In4Ga2AsSb5 (P3m1) was studied in HSE06 hybrid DFT (remark: doubtful: the step to a band edge, which was taken from another method's bands, may not hold here), where its computed VBM–CBM gap equals 0.00 eV.
WZrSeTe3 (P3m1) was studied in vdW-DF-cx (remark: doubtful: it includes the strain energy of another functional's geometry), where its enthalpy of formation equals -0.49 eV per atom.
Within DFT (PBE), NbTaCo2 (P4/mmm) is found to have a density ρ of 11.14 g/cm^3, an average nearest-neighbour interatomic distance of 2.659 Å, an a-axis lattice constant of 3.077 Å, a lattice parameter c of 6.169 Å and a ⟨d⟩ from the Nb site to its 8 NNs of 2.682 Å.
Within PBE+D3(BJ), ordered Cd0.5Zn0.5S0.5Se0.5 (P3m1) is found to have an enthalpy of formation of -0.62 eV per atom.
GeSi2O6 (C2) (+2% biaxial strain in the (001) plane) was studied in PET-OMat-S (machine-learned potential), where its average volume per atom equals 14.1 Å³ per atom.
ordered InP0.5As0.5 (P-4m2) was studied in MACE-MPA-0 (machine-learned potential), where its average volume per atom equals 28.1 Å³ per atom.
Pb2ZrNbO6 (R3m) was studied in SevenNet-0 (machine-learned potential), where its average volume per atom equals 14.6 Å³ per atom.
Within DFT (PBE), Sr3Au2 (R-3) is found to have a density of states within about 0.4 eV of the Fermi energy of 0.660 states/eV per atom.
Within DFT (PBE), LiNbO3 (R3m) is found to have a density ρ of 3.871 g/cm^3, an average nearest-neighbour interatomic distance of 1.899 Å, an a-axis lattice constant of 5.554 Å, a lattice parameter c of 7.121 Å and a ⟨d⟩ from the Li site to its 12 NNs of 2.767 Å. Experimentally, LiNbO3 (R3c) has a density of 4.64 g/cm³ (298 K).
MnPtO3 (R-3) was studied in r2SCAN meta-GGA, where its magnetization M equals 0.00 μ_B/atom.
ilmenite AgSbO3 was studied in HSE06 hybrid DFT (remark: doubtful: the step to a band edge, which was taken from another method's bands, may not hold here), where its computed E_g^dir equals 1.623 eV. When AgSbO3 (Fd-3m) is measured, the band gap is 2.3 eV (powder, spectroscopic ellipsometry).
Within MACE-MPA-0 (machine-learned potential), CrTiZrN3 (Imm2) (under biaxial strain of +1% in the (001) plane) is found to have a strain energy per atom of 2.182 meV atom⁻¹ and a direction-averaged in-plane stress σ_ip (positive for tension) of 3.382 GPa.
Within PBE+D3(BJ), Bi2O2S (I4/mmm) (in the Bi2O2Se lattice) is found to have a computed VBM–CBM gap of 0.78 eV.
Ag2S (Cmcm) (under biaxial strain of -0.5% in the (001) plane) was studied in r2SCAN meta-GGA, where its computed E_g^dir equals 1.637 eV. When unstrained Ag2S (P21/c) is measured, the band gap is 1.1 eV (approximate value).
HfSi3C2Ge2 (P3m1) was studied in r2SCAN meta-GGA, where its density of states within about 0.4 eV of the Fermi energy equals 0.237 states/eV per atom.
Within DFT-LDA, TiO2 (Fd-3m) is found to have an average volume per atom of 23.6 Å³ per atom. In experiments on TiO2 (P42/mnm), the volume is 10.40 Å³/atom (diffraction).